Calculations on Pd3Ni3GeSi5 [P4mm] (-3.6% uniaxial strain along [110]) with DFT (r2SCAN) yield a near-Fermi-level density of states (DOS, window half-width ≈ 0.4 eV) of 0.285 states/eV per atom, an E_strained − E_unstrained of 13.55 meV per atom and a longitudinal stress in uniaxial tension (+) or compression (−) of -9.086 GPa.
With DFT (PBEsol), we obtain for monoclinic Fe2Pt3Ni2 [Cm] (-1% biaxial strain in the (010) plane) a near-Fermi-level density of states (DOS, window half-width ≈ 0.2 eV) of 1.030 states/eV per atom, a spin polarisation in the vicinity of the Fermi level of -46.54 %, a maximum local spin moment of 2.889 Bohr magnetons, an E_strained − E_unstrained of 3.803 meV per atom and an average in-plane stress (tensile positive) of -4.222 GPa.
Calculations on delafossite YCuO2 [R-3m] (+2.4% biaxial strain in the (10-10) plane, other dimensions held) with DFT (LDA) yield a calculated bandgap energy of 2.41 eV. Experiment gives unstrained YCuO2 (phase not stated) an optical gap of 3.5 eV.
Calculations on triclinic C15H10O2 [P-1] (at 0.5 GPa) with rVV10 (remark: doubtful: the cell isn't fully relaxed; without LO-TO splitting) yield a top zone-centre optical mode of 3151 1/cm.
With SevenNet-0 (machine-learned potential), we obtain for monoclinic CaZrP2O8 [C2/m] a formation energy from the elements of -2.82 eV per atom.
With SevenNet-0 (machine-learned potential), we obtain for orthorhombic MoCr2Ge [Ama2] an atomic volume of 13.2 Å³/atom.
Calculations on triclinic C28H24N2O4S4 [P-1] (at 2 GPa) with rVV10 (remark: doubtful: the cell isn't fully relaxed) yield a direction-averaged hole mass mh (harmonic mean) of 6.836 m_e.
Calculations on orthorhombic VCr2InB4 [Pmmm] with DFT (r2SCAN) yield a Debye characteristic temperature from elastic data of 646.2 K.
Calculations on trigonal BaYO6I [P312] with hybrid DFT (HSE06) yield a calculated lowest direct band-gap energy E_dir of 4.022 eV.
Calculations on monoclinic Pd3Si4 [C2/m] (+2% biaxial strain in the (001) plane) with N12 yield a near-Fermi-level density of states (DOS, window half-width ≈ 0.2 eV) of 0.362 states/eV per atom.
Calculations on orthorhombic CoPdInSb [Pmn2_1] with DFT (PBEsol) yield a formation energy from the elements of -0.23 eV per atom.
With hybrid DFT (HSE06), we obtain for a 2D form of GaB3N2P2 (+1% uniaxial strain in its plane, at right angles to a shortest lattice vector) a lateral strain ε_lat (in-plane) of -0.155 %.
Calculations on tetragonal manganese(II) nitride [I4/mmm] (+1% biaxial strain in the (001) plane) with DFT (r2SCAN) (remark: not the ground state) yield a near-Fermi-level density of states (DOS, window half-width ≈ 0.2 eV) of 0.525 states/eV per atom, a spin polarisation in the vicinity of the Fermi level of 6.42 % and a maximum local spin moment of 3.141 Bohr magnetons. Measurements on unstrained Mn3N2 (I4/mmm) find an ordered moment of 3.4 μB (for Mn, 11 K, neutron powder diffraction).
With DFT (r2SCAN), we obtain for trigonal Sr3Al3Si2SbO14 [P321] (+1.5% biaxial strain in the (0001) plane, other dimensions held) an E_strained − E_unstrained of 3.813 meV per atom and an average in-plane stress (tensile positive) of 3.490 GPa.
With DFT (LDA), we obtain for β-arsenic telluride (+0.8% uniaxial strain along [0001]) an atomic volume of 27.3 Å³/atom. Experiment gives unstrained As2Te3 (C2/m) a volume of 28.47 Å³/atom (diffraction).
Calculations on orthorhombic Mg2CdS2Te [Cmc2_1] (+4.5% biaxial strain in the (001) plane) with TASK yield a calculated lowest direct band-gap energy E_dir of 3.619 eV.